{"formula": "PbS5", "sg": "P21/m", "case": "temperature: 300, bands: hse06, carriers: holes, doping: 19", "xc": "r2SCAN's bands fitted to HSE06's (with spin-orbit coupling)", "band gap used in the calculation (HSE06 with spin-orbit coupling) [eV]": 0.67}
{"formula": "Ni₆Be₅Zn₃", "sg": "P4/mmm", "xc": "DFT (r2SCAN)", "room-temperature resistivity [uOhm cm]": 6.7}
{"formula": "BeAl₂Ta₂O₉", "sg": "Cc", "xc": "DFT (r2SCAN)", "mass per unit volume [g/cm^3]": 6.74, "energy relative to competing phases [meV/atom]": 82, "atomization energy per atom [eV per atom]": 6.84}
{"formula": "LuS2", "sg": "P4/nmm", "case": "(111) surface", "xc": "r2SCAN+rVV10", "electron work function [eV]": 4.79}
{"formula": "L21 CuAuZn₂", "xc": "DFT (r2SCAN)", "mass per unit volume [g/cm^3]": 11.48, "energy relative to competing phases [meV/atom]": 18, "atomization energy per atom [eV per atom]": 2.70, "total density of states (TDOS) at E_F [per eV per atom]": 0.23}
{"formula": "zinc cobaltite", "sg": "P4₁22", "xc": "DFT (r2SCAN)", "mass per unit volume [g/cm^3]": 6.01, "energy relative to competing phases [meV/atom]": 159, "atomization energy per atom [eV per atom]": 4.52}
{"formula": "Sr₂PdO₃", "sg": "Immm", "xc": "DFT (r2SCAN)", "V/N [Å³ per atom]": 15.1, "experimental value": "volume 15.10 Å³/atom (diffraction)"}
{"formula": "alpha-aluminium oxide", "xc": "DFT (r2SCAN)", "mass per unit volume [g/cm^3]": 3.99, "energy relative to competing phases [meV/atom]": -313, "atomization energy per atom [eV per atom]": 6.45, "experimental value": "density 3.98 g/cm³ (corundum), cohesive energy 731 kcal/mol (corundum)"}